DFT-LDA gives Hf3Nb2C5 [R-3m] (+0.8% biaxial strain in the (0001) plane) an electronic density of states near the Fermi level (within about 0.2 eV) of 0.254 states/eV per atom, a strain energy per atom of 2.692 meV/atom and an average in-plane stress (σxx + σyy)/2 (tensile > 0) of 4.725 GPa.
GGA-PBEsol predicts that hcp elemental tantalum has an electronic density of states near the Fermi level (within about 0.2 eV) of 1.253 states/eV per atom, a mean Fermi velocity ⟨vF⟩ of 4.798 10⁵ m/s and a total energy with respect to the body-centered cubic phase of 295.1 meV/atom.
GGA-PBE gives SrFeO2 [P4/mmm] ((001) plane strained biaxially by +2.4%) an electronic density of states near the Fermi level (within about 0.2 eV) of 0.483 states/eV per atom, a mean Fermi velocity ⟨vF⟩ of 3.230 10⁵ m/s, a spin polarization near the Fermi level of -69.36 % and a maximum local spin moment of 2.897 μ_B. As measured, unstrained SrFeO2 (P4/mmm) has an ordered moment of 3.6 μB (for Fe, 10 K, neutron powder diffraction).
GGA-PBE gives TaRu2Al [P4/mmm] (+0.75% [100]/[001] shear strain) an electronic density of states near the Fermi level (within about 0.2 eV) of 0.234 states/eV per atom and a mean Fermi velocity ⟨vF⟩ of 4.612 10⁵ m/s.
revTPSS gives L11 CoPt ([0001] axis strained uniaxially by -4.5%) an electronic density of states near the Fermi level (within about 0.2 eV) of 1.019 states/eV per atom, a mean Fermi velocity ⟨vF⟩ of 3.824 10⁵ m/s, a spin polarization near the Fermi level of -66.79 % and a maximum local spin moment of 1.858 μ_B. Experimentally, unstrained CoPt (P4/mmm) has an ordered moment of 1.7 μB (powder, for Co, neutron diffraction).
GGA-PBE gives TaNb4P5 [R-3m] an electronic density of states near the Fermi level (within about 0.2 eV) of 0.705 states/eV per atom.
AM05 predicts that a sheet of TiSnS4 has an electronic density of states near the Fermi level (within about 0.2 eV) of 0.127 states/eV per atom.
GGA-PBE predicts that W4Cr3 [C2/m] has an electronic density of states near the Fermi level (within about 0.2 eV) of 0.650 states/eV per atom.
AM05 predicts that PdNi3Ge4 [Pm] has an electronic density of states near the Fermi level (within about 0.2 eV) of 0.320 states/eV per atom.
GGA-PBEsol gives SrNbO3 [I4/mcm] an electronic density of states near the Fermi level (within about 0.2 eV) of 0.239 states/eV per atom.
r2SCAN+D3(BJ) predicts that AuAg3In2 [P-6m2] has an electronic density of states near the Fermi level (within about 0.2 eV) of 0.217 states/eV per atom.
r²SCAN predicts that WC-type tantalum(III) nitride ((0001) plane strained biaxially by -1.5%) has an electronic density of states near the Fermi level (within about 0.2 eV) of 0.027 states/eV per atom, a strain energy per atom of 13.34 meV/atom and an average in-plane stress (σxx + σyy)/2 (tensile > 0) of -13.35 GPa.
DFT-LDA predicts that 1T-niobium(IV) telluride [P-3m1] has an electronic density of states near the Fermi level (within about 0.2 eV) of 0.627 states/eV per atom and a mean Fermi velocity ⟨vF⟩ of 4.693 10⁵ m/s.
r²SCAN gives MnFe5 [P-3m1] an electronic density of states near the Fermi level (within about 0.2 eV) of 0.467 states/eV per atom, a spin polarization near the Fermi level of 16.16 % and a maximum local spin moment of 2.445 μ_B.
GGA-PBE gives HfGa8 [I4/mmm] an electronic density of states near the Fermi level (within about 0.2 eV) of 0.508 states/eV per atom.
GGA-PBE gives B2 MgLa [Pm-3m] ((001) plane strained biaxially by -2%) an electronic density of states near the Fermi level (within about 0.2 eV) of 1.057 states/eV per atom, a mean Fermi velocity ⟨vF⟩ of 3.545 10⁵ m/s, a strain energy per atom of 3.536 meV/atom and an average in-plane stress (σxx + σyy)/2 (tensile > 0) of -0.882 GPa.
PBEsol+SOC predicts that Sc3La [Fm-3m] has an electronic density of states near the Fermi level (within about 0.2 eV) of 1.677 states/eV per atom and a mean Fermi velocity ⟨vF⟩ of 2.281 10⁵ m/s.
GGA-PBE predicts that a two-dimensional (2D) nanosheet of molybdenum(IV) telluride (MoTe2) (+3% in-plane biaxial strain) (remark: doubtful) has an electronic density of states near the Fermi level (within about 0.2 eV) of 0.238 states/eV per atom.
rev-vdW-DF2 predicts that rock-salt tantalum(IV) carbide has an electronic density of states near the Fermi level (within about 0.2 eV) of 0.321 states/eV per atom and a mean Fermi velocity ⟨vF⟩ of 9.450 10⁵ m/s.
PBE+D3(BJ) gives NbMoS4 [P-6m2] (-1% uniaxial strain along [1-100]) an electronic density of states near the Fermi level (within about 0.2 eV) of 0.425 states/eV per atom.
WC predicts that SrRu2As2 [I4/mmm] has an electronic density of states near the Fermi level (within about 0.2 eV) of 0.344 states/eV per atom.
PBE+D3(BJ) predicts that VPtSSe3 [P3m1] has an electronic density of states near the Fermi level (within about 0.2 eV) of 0.384 states/eV per atom, a spin polarization near the Fermi level of 73.25 % and a maximum local spin moment of 1.273 μ_B.
DFT-LDA gives Ni3AgCu2Bi2 [Pmm2] ([010] axis strained uniaxially by -2.4%) an electronic density of states near the Fermi level (within about 0.2 eV) of 0.660 states/eV per atom.
DFT-LDA gives tungsten mononitride (WN) [P6_3/mmc] an electronic density of states near the Fermi level (within about 0.2 eV) of 0.383 states/eV per atom and a mean Fermi velocity ⟨vF⟩ of 8.360 10⁵ m/s.
SCAN predicts that Co2PtNi [C2/m] has an electronic density of states near the Fermi level (within about 0.2 eV) of 0.844 states/eV per atom, a mean Fermi velocity ⟨vF⟩ of 3.621 10⁵ m/s, a spin polarization near the Fermi level of -62.44 % and a maximum local spin moment of 1.989 μ_B.
r²SCAN gives copper aluminum dioxide (CuAlO2) [P3m1] (remark: doubtful) an electronic density of states near the Fermi level (within about 0.2 eV) of 0.192 states/eV per atom.
DFT-LDA gives TiNbCu4 [F-43m] an electronic density of states near the Fermi level (within about 0.2 eV) of 1.659 states/eV per atom.
GGA-PBEsol predicts that ordered Ge0.75Sn0.25 [P-4m2] (remark: doubtful) has an electronic density of states near the Fermi level (within about 0.2 eV) of 0.057 states/eV per atom.
LDA (VWN) gives ReSSe [P-3m1] an electronic density of states near the Fermi level (within about 0.2 eV) of 0.640 states/eV per atom.
optB88-vdW predicts that Ag2Li2PF [P4mm] (under an applied pressure of 10 GPa) has an electronic density of states near the Fermi level (within about 0.2 eV) of 0.323 states/eV per atom.
GGA-PBEsol predicts that Mg2PtZn [P4/mmm] has an electronic density of states near the Fermi level (within about 0.2 eV) of 0.291 states/eV per atom.
vdW-DF-cx gives AuGaSeTe [R3m] ((0001) plane strained biaxially by +1%) an electronic density of states near the Fermi level (within about 0.2 eV) of 0.188 states/eV per atom and a mean Fermi velocity ⟨vF⟩ of 3.737 10⁵ m/s.